HSE06 hybrid DFT gives MgHfO3 (#161) a volume of 11.4 Å³ per atom.
optB86b-vdW gives Ca2N (#166) a volume of 23.2 Å³ per atom. Experiment gives Ca2N (R-3m) a volume of 24.02 Å³/atom (298 K, diffraction).
r2SCAN meta-GGA predicts that Hf2NbC3 (#164) has a volume of 12.0 Å³ per atom.
r2SCAN+rVV10 gives La5Th3Sb8 (#166) a volume of 33.6 Å³ per atom.